First-principles data

Compound, Space group, Case, Method, Remark, Result, lab value
Hf4NiSi, I422, "neutral Hf vacancy, 24-atom cell, from the pure elements", PBEsol, -, defect formation enthalpy ΔHf 3.28 eV, -
Ca3MnNiO6, R-3c, "Zn substituting for Mn, 1 in 4", r2SCAN, not the ground state, computed maximum gap around the Fermi energy 1.898 eV; computed energy gap between occupied and unoccupied states 0.077 eV, -
ZrSe2, P-6m2, "sheet, 5 layers", HSE06+D3, -, computed band-gap energy 0.59 eV, "ZrSe2 (P-3m1): band gap = 1.1 eV (film, doped, 1 layer, 300 K, ARPES)"
V₂NAs, "P6₃/mmc, No. 194", -, PET-OMat-S (machine-learned potential), -, bulk modulus B 203 GPa, -